Computed values

In the lab, MoP (P-6m2) shows a volume of 14.35 Å³/atom (diffraction). At the r2SCAN-L level, MoP (space group P6<sub>3</sub>/mmc, No. 194) shows an average volume per atom of 14.6 Å³/atom.
According to PBEsol, ordered CaMgTa<sub>0.5</sub>Nb<sub>0.5</sub>N<sub>3</sub> (space group C2, No. 5) (1/1 SL) has an average volume per atom of 13.8 Å³/atom.
According to PBEsol, CdSSe<sub>2</sub> (space group C2/m, No. 12) has an average volume per atom of 22.4 Å³/atom.
Experiment gives Ti3Al (P63/mmc) a volume of 16.72 Å³/atom (300 K, diffraction). According to r2SCAN, D019 Ti<sub>3</sub>Al has an average volume per atom of 16.6 Å³/atom.
At the r2SCAN level, Ga2AlInO4 (space group R-3m) (1 + 1 superlattice) shows an average volume per atom of 12.1 Å³/atom.
According to r2SCAN, PdPbSe (space group Pca2<sub>1</sub>, No. 29) has an average volume per atom of 22.4 Å³/atom.
According to r2SCAN, MgPd<sub>3</sub> (space group Pmmn, No. 59) has an average volume per atom of 15.3 Å³/atom.
At the PBEsol level, HfZrCdC (space group C2/m, No. 12) (2/2 SL) shows an average volume per atom of 16.9 Å³/atom.